At the DFT (r2SCAN) level, awaruite (FeNi3) shows a V/N of 10.8 Å³/atom. When FeNi3 (Pm-3m) is measured, the volume is 11.14 Å³/atom (diffraction).
At the r2SCAN+rVV10 level, tetragonal Li2SrGeTe4 (I-42m) shows a volumetric mass density of 4.72 g/cm^3, an energy relative to competing phases of 6 meV per atom and a cohesive energy Ec of 3.37 eV atom⁻¹.
According to perturbation theory (r2SCAN), rhombohedral ordered CdSe0.5S0.5 (R3m) has a clamped-ion permittivity ε∞ used for AMSET transport calculations of 6.0.
According to r2SCAN+rVV10, monoclinic Sr2ZnAsN (P2_1/m) has a G-modulus of 37 GPa and a Young's modulus of 91 GPa.